First-principles data

- monoclinic BiAsSe₃ in P2₁/m, no. 11: TASK hole conductivity effective mass (directional harmonic mean) 0.435 m₀
- tetragonal cadmium metatitanate in I4/mcm, no. 140: HSE (remark: doubtful) hole conductivity effective mass (directional harmonic mean) 1.714 m₀
- rhombohedral MgBe₄SSe₄ in R3m, no. 160: r²SCAN hole conductivity effective mass (directional harmonic mean) 0.627 m₀
- MgAl2SiO6 in P-3m1: r2SCAN+D3(BJ) hole conductivity effective mass (directional harmonic mean) 1.296 m₀, median optical transition energy 12.96 eV
- rhombohedral COTe in R3m, no. 160, uniaxial strain ∥ [11-20]: +2%: vdW-DF-cx (remark: doubtful) hole conductivity effective mass (directional harmonic mean) 1.614 m₀
- monoclinic Na₄MgSi₂Se₆ in C2, no. 5, uniaxial strain ∥ [100]: -3%: HSE (remark: doubtful) hole conductivity effective mass (directional harmonic mean) 1.334 m₀
- Cs2CuAuCl2Br4 in I4/mmm, -1% uniaxial strain along [100]: r²SCAN (remark: doubtful) hole conductivity effective mass (directional harmonic mean) 0.298 m₀
- rhombohedral AlBN₂ in R3m, no. 160: TASK (remark: doubtful) hole conductivity effective mass (directional harmonic mean) 0.620 m₀
- tetragonal AuInSnTe₄ in I-4, no. 82: r2SCAN+rVV10 hole conductivity effective mass (directional harmonic mean) 0.146 m₀
- monoclinic HfO2 in P21/c: LDA (remark: doubtful) hole conductivity effective mass (directional harmonic mean) 2.422 m₀
- monoclinic auric chloride in P2₁/c, no. 14: r2SCAN+D3(BJ) (remark: doubtful) hole conductivity effective mass (directional harmonic mean) 1.905 m₀
- Hf4ZrS10 in C2/m, +1.5% shear strain between [010] and [001]: rev-vdW-DF2 hole conductivity effective mass (directional harmonic mean) 0.708 m₀, strain energy per atom 0.805 meV/atom, σ_shear 0.783 GPa
- rhombohedral Ga₆PAs₅ in R3, no. 146: SCAN+rVV10 hole conductivity effective mass (directional harmonic mean) 0.132 m₀, median optical transition energy 4.068 eV
- orthorhombic Cs₄Au₂AsSb in Amm2, no. 38: r²SCAN hole conductivity effective mass (directional harmonic mean) 1.123 m₀
- orthorhombic CsMg₃ZnPAs₂ in Pmm2, no. 25, -0.5% biaxial strain parallel to (010): GAM hole conductivity effective mass (directional harmonic mean) 0.419 m₀, median optical transition energy 3.838 eV, strain energy per atom 0.356 meV/atom, average in-plane stress (tensile positive) -0.356 GPa
- triclinic Sr₂S₃ in P-1, no. 2: HISS (remark: doubtful) hole conductivity effective mass (directional harmonic mean) 0.999 m₀
- orthorhombic W₃MoSe₆Te₂ in Pmm2, no. 25, applied [010]–[001] shear of +2.25%: r2SCAN+rVV10 hole conductivity effective mass (directional harmonic mean) 0.599 m₀
- rhombohedral MgCd₃STe₃ in R3m, no. 160: GGA-PBEsol hole conductivity effective mass (directional harmonic mean) 0.184 m₀, Voigt–Reuss–Hill shear modulus 13.62 GPa, polycrystalline Young's modulus (Hill) 36.96 GPa, C11 65.25 GPa, C12 32.99 GPa
- C2HgN2Se2 in P21/c, -2% uniaxial strain along [010]: rVV10 hole conductivity effective mass (directional harmonic mean) 1.194 m₀, strain energy per atom 0.349 meV/atom, axial stress under uniaxial loading (tensile positive) -0.267 GPa
- monoclinic Al₄B₂N₄AsP in Cm, no. 8: mBEEF hole conductivity effective mass (directional harmonic mean) 0.422 m₀
- monoclinic AlBiO₃ in C2/m, no. 12, -1% biaxial strain parallel to (001): GGA-PBEsol hole conductivity effective mass (directional harmonic mean) 1.511 m₀, median optical transition energy 6.103 eV, strain energy per atom 1.433 meV/atom, average in-plane stress (tensile positive) -1.609 GPa
- tetragonal RbMgAuTe₂ in I-4m2, no. 119: HSE (remark: doubtful) hole conductivity effective mass (directional harmonic mean) 0.747 m₀
- tetragonal Hg₂Zn₅S₇ in I-4m2, no. 119, -1% biaxial strain parallel to (001): r²SCAN hole conductivity effective mass (directional harmonic mean) 0.433 m₀, strain energy per atom 1.019 meV/atom, average in-plane stress (tensile positive) -0.778 GPa
- tetragonal LiZnCdGaSe₄ in I-4, no. 82: r²SCAN hole conductivity effective mass (directional harmonic mean) 0.489 m₀
- C4H14I2CoN2O6 in P21/c: HISS hole conductivity effective mass (directional harmonic mean) 1.720 m₀, maximum atom-resolved spin moment 2.714 μ_B
- thiourea phase V (thiocarbamide): HSE06+D3 (remark: doubtful) hole conductivity effective mass (directional harmonic mean) 1.312 m₀
- Zn3STe2 in Imm2: HSE (remark: doubtful) hole conductivity effective mass (directional harmonic mean) 0.280 m₀
- tetragonal LaGaH₄F₂ in I4/mmm, no. 139, fixed LuGaH₄F₂ cell: EV93 hole conductivity effective mass (directional harmonic mean) 0.532 m₀
- hexagonal tungsten(IV) selenide in P-6m2, no. 187, applied [11-20]–[1-100] shear of +3.6%: GFN1-xTB (tight binding) hole conductivity effective mass (directional harmonic mean) 0.920 m₀, strain energy per atom 6.030 meV/atom, σ_shear 2.763 GPa [measured: WSe2 (1H monolayer, P63/mmc): hole mass = 0.4 m_e (monolayer, doped, scanning SET compressibility)]
- orthorhombic BaCaZnS₃ in Cmcm, no. 63: HLE16 hole conductivity effective mass (directional harmonic mean) 0.994 m₀
- tetragonal Mg₄SiGe₃N₈ in P-4, no. 81: GGA-PBEsol hole conductivity effective mass (directional harmonic mean) 0.609 m₀
- triclinic C₁₈H₁₅BrF₃NO in P1, no. 1: TASK (remark: doubtful) hole conductivity effective mass (directional harmonic mean) 4.657 m₀